First-principles data

| formula | symmetry | system | functional | remark | result | experimental value |
|---|---|---|---|---|---|---|
| monoclinic CuTe2Y | #10 | Ag_Cu, doped with 12.5% silver | HSE06 | - | calculated widest gap in the density of states around E_F 0.958 eV; calculated occupied-unoccupied gap 0.958 eV | undoped CuTe2Y (low-temperature trigonal, P-3m1): band gap = 0.6 eV (ceramic) |
| monoclinic MnO3Sc | #14 | - | HSE06 | not the ground state | calculated widest gap in the density of states around E_F 2.695 eV; calculated occupied-unoccupied gap 2.695 eV; largest on-site spin moment 3.476 μB | MnO3Sc (hexagonal, P63cm): ordered moment = 4 μB (for Mn, 4.2 K, approximate) |
| orthorhombic ordered AlAs0.2Sb0.8 | #44 | - | HISS | - | calculated widest gap in the density of states around E_F 1.844 eV; calculated occupied-unoccupied gap 1.844 eV | - |
| monoclinic lithium metatitanate (Li2TiO3) | #15 | Li_Ti^0, periodic cell with 36 atoms | HSE06 | - | calculated widest gap in the density of states around E_F 2.110 eV; calculated occupied-unoccupied gap 1.186 eV; net μ_spin per cell 3 μB; largest on-site spin moment 0.613 μB | - |
| orthorhombic ordered In0.5Al0.5N | #31 | N_i^0, periodic cell with 32 atoms | SOGGA11 | doubtful | calculated widest gap in the density of states around E_F 0.568 eV | In0.5Al0.5N (alloy, wurtzite, P63mc): optical gap = 2.56 eV (film, sputtered on sapphire, degenerate n-type 10^20-10^21 cm-3, Burstein-Moss shifted) |
| thortveitite-type Sc2Ge2O7 | C2/m | - | r2SCANh | - | calculated widest gap in the density of states around E_F 6.138 eV; calculated occupied-unoccupied gap 6.138 eV | - |
| rhombohedral barium zirconate (BaZrO3) | #167 | Sb_Zr, site fraction 1/6 | HSE06 | - | calculated widest gap in the density of states around E_F 3.052 eV; calculated occupied-unoccupied gap 1.149 eV; net μ_spin per cell 1 μB; largest on-site spin moment 0.358 μB | undoped BaZrO3 (cubic perovskite, Pm-3m): band gap = 5.3 eV |
| rutile SnO2 | P42/mnm | Zr substituting for Sn, 1 in 16 | HSE06 | - | calculated widest gap in the density of states around E_F 3.147 eV; calculated occupied-unoccupied gap 3.147 eV | undoped SnO2 (P42/mnm): band gap = 3.5 eV (approximate) |